## NbVI6 (P-31m, #162), -1.5% uniaxial strain along [11-20]
r2SCAN+D3(BJ) results
magnetic moment: 0.25 μB per atom

## ZrPdSi (Pnma, #62)
HISS results
calculated bandgap energy: 0.00 eV

## VPtSe3Te (Cm, #8), +1% biaxial strain in the (100) plane
r2SCAN+D3(BJ) results
lattice constant a: 13.03 angstrom
lattice parameter b: 3.712 angstrom
cell length c: 6.109 angstrom
calculated density: 7.588 g/cm³
average distance from each atom to its closest neighbor: 2.492 angstrom
shortest Te nearest-neighbour distance: 2.635 angstrom

## Ti4Al3 (P6/mmm, #191)
hybrid DFT (HSE06) results
average DOS within approximately ±0.2 eV of the Fermi level: 0.388 states/eV per atom
Hill shear modulus: 105.6 GPa
Young's modulus (Voigt–Reuss–Hill average): 247.0 GPa
C11: 280.8 GPa
C12: 43.49 GPa
C13: 61.91 GPa

## Zr2Nb2Cr6CoNi (P2/m)
HSEsol results
volume: 13.5 Å3/atom

## Au7Pb (Fm-3m, #225)
DFT (r2SCAN) results
remark: doubtful
Debye temperature Θ_D from the average sound velocity: 104.5 K

## Ru7Al (Fm-3m, #225)
PBEsol+DMFT results
largest lasting magnetic moment of any d shell in the paramagnetic regime: 0.149 μ_B
max. instantaneous d moment: 1.597 μ_B
mass enhancement m*/m: 1.238

## CuMo7 (P4/mmm, #123)
DFT (r2SCAN) results
volume: 15.3 Å3/atom

## Hf4Pd2AgAu5 (I4mm, #107), I4mm order with 50% unlike pairs
MACE-MPA-0 (machine-learned potential) results
formation energy: -0.62 eV/atom

## VRu7 (Fm-3m, #225), on the lattice of VNi7
DFT (PBEsol) results
longitudinal wave speed c_L in a polycrystal: 9.325 km s⁻¹
transverse elastic wave velocity in the polycrystal: 4.815 km s⁻¹
Debye temperature Θ_D from the average sound velocity: 731.4 K

## MgMnSe2 (P-4m2, #115)
hybrid DFT (HSE06) results
maximum spin magnetic moment on a single atom: 4.492 μ_B

## BaCd2P2 (P-3m1, #164), +1.5% biaxial strain in the (11-20) plane
TPSS results
calculated bandgap energy: 0.69 eV
experimental value: unstrained BaCd2P2 (P-3m1): band gap 1.46 eV (powder, photoluminescence)